crystal & symmetry & system & lab value & method & atomic volume [Å³ per atom] \\
\hline
ZrHfPb$_2$O$_6$ & P4/mmm, no. 123 & at p = 16 GPa & - & PET-OMat-S (machine-learned potential) & 13 \\
AlSb & F-43m & - & volume = 28.86 Å³/atom (diffraction) & PET-MAD-S 1.6 (machine-learned potential) & 30 \\